Computed values

compound, symmetry, case, method, result, measured
TiZrPbSnO₆, Imm2, under biaxial strain of +2.4% in the (001) plane, SCAN, theoretical minimum direct energy gap 2.176 eV, -
SrCaTi2O6, Cmcm, +1% biaxial strain in the (001) plane, PBE, volume per atom 12.0 Å³/atom, -
zirconium carbide, Fm3̄m, lattice parameters set to ZrN values, SevenNet-0 (machine-learned potential), G_VRH 171.9 GPa; Hill-averaged Young's modulus 438.5 GPa; elastic stiffness constant C11 702.1 GPa; elastic stiffness constant C12 137.7 GPa; elastic stiffness constant C44 121.9 GPa; νH 0.276, "unstrained ZrC (Fm-3m): shear modulus 168 GPa (average shear modulus), Young's modulus 390 GPa (293 K), Poisson's ratio 0.2; unstrained ZrC (rock salt (B1), Fm-3m): C44 160 GPa; unstrained ZrC (rock salt, Fm-3m): C11 472 GPa (single crystal), C12 98.7 GPa (single crystal)"
CaF2-type Ga₂Pt, -, under biaxial strain of +1.6% in the (001) plane, SevenNet-0 (machine-learned potential), strain energy per atom -1.003 meV atom⁻¹; average in-plane stress (σxx + σyy)/2 (tensile > 0) -0.343 GPa, -
half-Heusler BiNiSc, -, -, PBEsol, G_VRH 59.80 GPa; Hill-averaged Young's modulus 149.8 GPa; elastic stiffness constant C11 188.1 GPa; elastic stiffness constant C12 57.12 GPa; elastic stiffness constant C44 56.28 GPa, -
Sb₃InO₄Te₂, Amm2, P = 8 GPa, PBEsol, unit-cell parameter a 5.253 angstrom; b lattice parameter 5.275 angstrom; lattice parameter c 11.88 angstrom; calculated density 8.064 g/cc; mean nearest-neighbour distance 2.366 angstrom; avg. 1NN shell distance (Te site) 3.362 angstrom, -
ReO3-type aluminum fluoride, -, under biaxial strain of -1% in the (001) plane, LDA, strain energy per atom 2.814 meV atom⁻¹; average in-plane stress (σxx + σyy)/2 (tensile > 0) -3.916 GPa, -
Ge8SSe7, Pm, +1.2% uniaxial strain along [010], HSE06@PBE, theoretical minimum direct energy gap 1.258 eV, -